Benchmark for Yb3S2F4 (I4/mmm)

### Volume
| source | value | notes |
|---|---|---|
| lab | 15.48 Å³/atom | diffraction |
| r²SCAN | 15.35 Å³/atom | calculated |
| GGA-PBE | 15.86 Å³/atom | calculated |